double perovskite Ba2CaIrO6: calculated and measured properties

Volume
- calculated, DFT-PBEsol: 14.42 Å³/atom
- calculated, DFT (r2SCAN): 14.66 Å³/atom
- calculated, r²SCAN+rVV10: 14.48 Å³/atom
- calculated, SevenNet-0 (machine-learned potential): 15.16 Å³/atom
- calculated, DFT-PBE: 14.97 Å³/atom
- calculated, hybrid DFT (HSE06): 14.56 Å³/atom
- expt.: 14.63 Å³/atom (298 K, diffraction)

Lattice constant a
- calculated, DFT-PBEsol: 8.324 Å
- calculated, DFT (LDA): 8.254 Å
- expt.: 8.364 Å (298 K, diffraction)